Simulation summary

Within RPBE, Ta3CoS6 (P6322, no. 182) (remark: doubtful: it includes the strain energy of another functional's geometry) is found to have a formation energy per atom of -0.85 eV atom⁻¹.

The neutral Mg_Zn defect (site 1 of 2) in Zn2MgO3 (P3m1, no. 156) (biaxial ε∥ = +0.75% in (0001) ({111} in cubic indices), 24 atoms/cell) was studied in PBE, where its average outward relaxation of the first-neighbor shell around the defect equals -0.020 Å and its greatest distance moved by any host atom equals 0.036 Å.

Within PBE, the alpha-AlH3(11-20) surface (8.8-Å-thick slab) (remark: doubtful: it includes the strain energy of another functional's geometry) is found to have a specific surface energy of 0.57 J/m^2.

Within PBE, the Se_Te defect in PtTe2 (P-3m1, no. 164) (1 of 18 replaced) is found to have a near-Fermi-level density of states (DOS, window half-width ≈ 0.4 eV) of 0.372 states/eV per atom.

A freestanding sheet of ordered Sn0.5Ge0.5S0.5Se0.5 (Pmc21, no. 26) (2 ML) was studied in LDA, where its calculated lowest direct bandgap equals 1.099 eV.

Sn4Au3CuMg4 (P-43m, no. 215) was studied in PET-MAD-S 1.6 (machine-learned potential), where its bulk modulus B equals 70 GPa.

Within r2SCAN, the rock-salt NaF(001) surface (11.4-Å-thick slab) is found to have a calculated lowest direct bandgap of 6.663 eV. Experimentally, bulk NaF (Fm-3m) has a band gap of 12.0 eV (298 K, approximate value).

Within PBEsol, the CdSiNSb(11-20) surface (P3m1, no. 156) (7.8-Å-thick slab) is found to have a valence band maximum below the vacuum level of 4.86 eV.

Within PET-OMat-S (machine-learned potential), the Al3Cu3Ru4(100) surface (C2/m, no. 12) (7.3-Å-thick slab) (remark: doubtful: the cells may differ in a second way, such as a distortion that only some of them made, so their differences needn't come from the stated change) is found to have a specific surface energy of 1.39 J/m^2.

Within LDA, Si is found to have a volume per atom of 19.9 A^3/atom. When it is measured, the volume is 20.02 Å³/atom (diffraction).

Within PBE, a (0001) film of CoCu2 (about 13 Å thick ({111} on the underlying cubic axes), with Mg for the outermost Cu) is found to have a work function of 4.22 eV.

the AlGaInAs3(11-20) surface (P3m1, no. 156) (6.2-Å-thick slab) was studied in LDA, where its valence band maximum below the vacuum level equals 5.25 eV.

PtCu3 (C2/m) was studied in PBEsol, where its minimum nearest-neighbour distance equals 2.529 Å.

the Ni4CoFe5(110) surface (P2/m, no. 10) (4.3-Å-thick slab) was studied in PBEsol, where its magnetic moment per atom equals 1.83 Bohr magnetons per atom.

A sheet of 3R-MoSSe (R3m) (1 layer) was studied in PBE+D3(BJ), where its cleaving energy equals 0.57 J/m^2.

Within PET-OMat-S (machine-learned potential), HfWO4 (P21/c) is found to have a bulk modulus B of 213 GPa.